DFT results

At the PBEsol+DMFT level, Co11NiZn4C2 (I4mm) shows a largest lasting moment of a d shell in the paramagnet of 0.943 μB, a largest instantaneous moment of a d shell of 1.612 μB and a mass enhancement of the quasiparticles of 2.337.

At the HSE06 level, the (100) inverse trirutile Cr₂WO₆ surface (P4₂/mnm, tetragonal) (9.1 Å slab) (remark: not the ground state) shows an electron affinity of 5.38 eV.

At the HISS level, the (100) BaZnTiSe₄ surface (P4/nbm, tetragonal) (8.1 Å slab) (remark: doubtful: it includes the strain energy of another functional's geometry) shows a surface energy of 0.19 J/m2.

At the r²SCAN level, Zr₃TiN₄ (Cmmm, orthorhombic) shows a lattice constant a of 6.370 Å, a lattice constant b of 9.013 Å and a lattice constant c of 3.194 Å.

According to LAK, NaSbSeS (P2/m) has a median energy of the optical transitions of 3.950 eV.

According to EAM (force field), Ti₄CoCu₃ (I4mm, tetragonal) has an elastic constant C44 of 75.94 GPa, a Poisson's ratio (Hill average) of 0.371, a longitudinal speed of sound in a polycrystal of 4.978 km/s, a transverse speed of sound in a polycrystal of 2.254 km/s and an elastic Debye temperature of 309.1 K.

According to PBEsol, a Zn-on-Al substitution in Ga₄AlAs₄Sb (R3m, rhombohedral) (on 1 of 4 sublattice sites) has a substitution energy of 0.68 eV.

According to EAM (force field), Ti2WAl9 (Fmmm) (remark: doubtful: it relaxed to a cell whose proportions differ from the given one's by over 8%) has a transverse speed of sound in a polycrystal of 2.448 km/s and an elastic Debye temperature of 319.8 K.

At the PBEsol level, a Pb-on-Mg substitution in MgPd₄Zn₃ (P4/mmm, tetragonal) (12.5% Pb substitution) shows a density of states within about 0.4 eV of the Fermi level of 0.242 states/eV per atom.

According to HSE06, the (101̄0) RbVBr₃ surface (P6₃/mmc, hexagonal) (19.0 Å slab) has a largest spin moment on one atom of 2.675 μB.

At the MS1 level, a H-on-O substitution (site 3 of 6) in δ′-SrSiO₃ (P2₁/c, monoclinic) (on 1 of 24 sublattice sites) (remark: doubtful: it includes the strain energy of another functional's geometry) shows a substitution energy of 6.61 eV.

According to r2SCAN+D3(BJ)-ATM, a neutral B vacancy in RbZn₂BO₃Br₂ (R32, rhombohedral) (periodic cell with 36 atoms) has a net spin moment of the cell of 3 μB and a largest spin moment on one atom of 0.888 μB.

At the PBEsol level, a neutral O interstitial in Hf5TaC2 (P3m1) (32-atom cell, from the pure elements) shows a formation energy of -6.03 eV.

At the PBEsol+DMFT level, Fe₂Ir (C2/m, monoclinic) shows a largest lasting moment of a d shell in the paramagnet of 2.276 μB and a largest instantaneous moment of a d shell of 2.617 μB.

According to r²SCAN, an I-on-S substitution in TiS (P6̄m2, hexagonal) (on 1 of 27 sublattice sites) has a density of states within about 0.4 eV of the Fermi level of 0.302 states/eV per atom.

At the r²SCAN level, MgPbTeSe (P1̄, triclinic) shows a volume of 27.6 Å³/atom.

According to PBEsol, the (100) surface of HgZn4S4Se (Imm2) (5.8 Å film) has a computed smallest direct gap of 1.598 eV.

According to r²SCAN, the (110) surface of MgSc3Ir2 (P4/mmm) (8.8 Å film) has a surface energy of 1.47 J/m2.

According to HISS, MgAg2SnTe4 (I-4) has a computed widest gap near the Fermi level of 1.549 eV and a computed gap between filled and empty levels of 1.549 eV.

According to rVV10, TaWReS₆ (Cm, monoclinic) has an electron effective mass of 1.01 m_e.

According to HSE06, In4AlP2As3 (Cm) has a formation energy of -0.40 eV/atom.

At the r²SCAN level, InGa5P4As2 (C222) shows a computed widest gap near the Fermi level of 1.435 eV and a computed gap between filled and empty levels of 1.435 eV.

At the HSE06 level, an Au-on-Pt substitution (site 1 of 3) in La₂Pt₄Al₃Si (P4̄m2, tetragonal) (on 1 of 16 sublattice sites) shows a density of states within about 0.4 eV of the Fermi level of 0.474 states/eV per atom.

At the r²SCAN level, Ca4MgNbO6 (C2/m) shows a volume of 12.6 Å³/atom.

At the r²SCAN level, a neutral F vacancy (site 2 of 3) in AgRhF₅ (C2/c, monoclinic) (periodic cell with 28 atoms) shows a density of states within about 0.4 eV of the Fermi level of 0.481 states/eV per atom, a spin polarisation near the Fermi level of -53.57 %, a net spin moment of the cell of 2.999 μB and a largest spin moment on one atom of 0.434 μB.

According to PBEsol, an I-on-S substitution in Cd₂HgSTe₂ (I4̄m2, tetragonal) (on 1 of 5 sublattice sites) has a computed gap between filled and empty levels of 0.000 eV.

According to PBEsol, V₃Ga₂ (P4/mbm, tetragonal) has a lowest optical phonon at the zone centre (negative if imaginary) of 95.25 cm⁻¹.

At the PBEsol level, SrNiSn₃ (I4mm, tetragonal) shows a volume of 24.0 Å³/atom. Experimentally, SrNiSn3 (I4mm) has a volume of 24.44 Å³/atom (diffraction).

At the HSE06 level, the (001) Sc₂Pd₂Ga surface (Immm, orthorhombic) (11.5 Å slab) shows a work function of 2.75 eV.

According to r2SCAN+rVV10, Sr₃MnN₃ (Cmcm, orthorhombic) has a largest spin moment on one atom of 1.671 μB.

At the HSE06 level, the (001) Ag₂Al surface (P4/nmm, tetragonal) (12.0 Å slab) (remark: doubtful) shows a work function of 4.60 eV.

At the DD-RSH-CAM level, a Ce-on-La substitution in Mg₂LaNbN₄ (Pmn2₁, orthorhombic) (on 1 of 4 sublattice sites) (remark: doubtful) shows a computed widest gap near the Fermi level of 3.623 eV.